Computed values

[DFT (PBEsol)] vacancy-ordered double perovskite cesium hafnium bromide, using the Cs2HfCl6 cell parameters: computed smallest direct gap = 3.002 eV
[r2SCAN meta-GGA] zinc-blende ZnS [F-43m]: average volume per atom = 19.5 Å^3/atom; vs experiment: volume = 19.84 Å³/atom (diffraction)
[PBEsol+DMFT] IrPt2Pd [P4/mmm]: computed band gap = 0.00 eV
[DFT (PBEsol)] TaMn4Ru [F-43m], biaxially strained by -2% in the (111) plane (remark: without LO-TO splitting): highest-frequency Γ mode without LO–TO splitting = 337 1/cm
[HSE06 hybrid DFT] CuAl [P6/mmm], using the NiAl cell parameters: average DOS within approximately ±0.2 eV of the Fermi level = 0.241 states/eV per atom
[DFT-LDA] NiCo2Al3 [P4/mmm]: average DOS within approximately ±0.2 eV of the Fermi level = 0.592 states/eV per atom
[MACE-MPA-0 (machine-learned potential)] scheelite-type calcium molybdate, biaxially strained by -2% in the (001) plane: average volume per atom = 13.5 Å^3/atom; vs experiment: unstrained CaMoO4 (I41/a): volume = 12.98 Å³/atom (diffraction)
[r2SCAN meta-GGA] ZrTiAg2Si4 [P4mm]: phonon-limited in-plane resistivity ρ_ab at room temperature = 37.63 micro-ohm cm, phonon-induced electrical resistivity in the c direction at room temperature = 53.72 micro-ohm cm, electron-phonon interaction constant lambda = 0.454, electron MFP at room temperature = 4.943 nm
[r2SCAN meta-GGA] SrLuAgS3 [Cmcm]: mean high-frequency relative permittivity = 5.867, long-wavelength index of refraction (isotropic average) = 2.422
[r2SCAN meta-GGA] LiMgBO3 [P-1], on the lattice of LiCdBO3 (remark: without LO-TO splitting): highest-frequency Γ mode without LO–TO splitting = 1233 1/cm
[r2SCAN meta-GGA] ScP2 [P6/mmm]: average DOS within approximately ±0.2 eV of the Fermi level = 0.426 states/eV per atom, average band velocity magnitude at E_F = 8.787 10⁵ m/s
[HSE12] RhCuAl [P-3m1]: average DOS within approximately ±0.2 eV of the Fermi level = 0.386 states/eV per atom